Computed values

[PBE+D3(BJ)] CuCl₂ (space group P4/mmm): E_form = -0.32 eV per atom [measured: CuCl2 (C2/m): formation enthalpy = -220.1 kJ/mol, or -0.7604 eV/atom (298 K)]
[PBEsol] ZrGe₃O₈ (space group C2/m): E_form = -2.15 eV per atom
[PBE] Cd₃HgS₂Se₂ (space group Pmm2): E_form = -0.50 eV per atom
[MACE-MPA-0+D3(BJ) (machine-learned potential)] SnO₂ (space group C2/c): E_form = -1.59 eV per atom [measured: SnO2 (rutile, P42/mnm): formation enthalpy = -138.8 kcal/mol, or -2.006 eV/atom]
[PBEsol] Zr₃Ge₃N₈ (space group R3) (remark: doubtful): E_form = -0.71 eV per atom
[PBEsol] K₅Cl₃Br₂ (space group Immm): E_form = -1.93 eV per atom
[PET-OMat-S (machine-learned potential)] Sn3SiSe8 (space group P-3m1) (remark: doubtful: it includes the strain energy of another functional's geometry): E_form = -0.28 eV per atom
[MACE-MPA-0 (machine-learned potential)] PrPdInO4 (space group I4mm): E_form = -1.83 eV per atom
[PBE+D4] SiC (space group P-6m2): E_form = 0.94 eV per atom [measured: SiC (cubic, beta, F-43m): formation enthalpy = -65.3 kJ/mol (298.15 K)]
[LDA] Mn₂CoPtNi₄ (space group Pmm2) (remark: doubtful: it includes the strain energy of another functional's geometry): E_form = -0.04 eV per atom
[PBEsol] MnFePtNi (space group Pmmm): E_form = -0.17 eV per atom
[PBEsol] Ge₂Bi₂Te₅ (space group Cm): E_form = -0.10 eV per atom [measured: Ge2Bi2Te5 (P-3m1): formation enthalpy = -210 kJ/mol (powder, 298 K, EMF of concentration cells)]
[RPBE] YScN₂ (space group P4/mmm): E_form = -1.79 eV per atom
[LDA] TaNbCN (space group P4/mmm): E_form = -1.00 eV per atom
[optB86b-vdW] PdNi₃SiGe₃ (space group Pm) (remark: doubtful: it includes the strain energy of another functional's geometry): E_form = -0.37 eV per atom
[LDA] Ru₃Rh (space group R-3m) (remark: doubtful: it includes the strain energy of another functional's geometry): E_form = 0.11 eV per atom
[PET-OMAD-S (machine-learned potential)] ZrSn₅N₈ (space group F-43m): E_form = -0.21 eV per atom
[PBEsol] InGaPAs (space group R3m): E_form = -0.26 eV per atom
[revPBE+D3(BJ)] Ga₃Al₄P₇ (space group R3m), R3m atomic arrangement with 29% mixed pairs (remark: doubtful: it includes the strain energy of another functional's geometry): E_form = -0.49 eV per atom
[MACE-MPA-0+D3(BJ) (machine-learned potential)] Zr₃S₂Se₄ (space group C2/m): E_form = -1.45 eV per atom
[PBE+U] Ba₃Cr₂O₇ (space group Cmce): E_form = -2.65 eV per atom
[PBE+D3] CdHgBr₄ (space group P-4m2) (remark: doubtful: it includes the strain energy of another functional's geometry): E_form = -0.80 eV per atom
[PBE] LaYCo₈B₂ (space group P6/mmm): E_form = -0.26 eV per atom
[SCAN] Ca₃Zr₂O₇ (space group I4/mmm) (remark: doubtful: it includes the strain energy of another functional's geometry): E_form = -3.44 eV per atom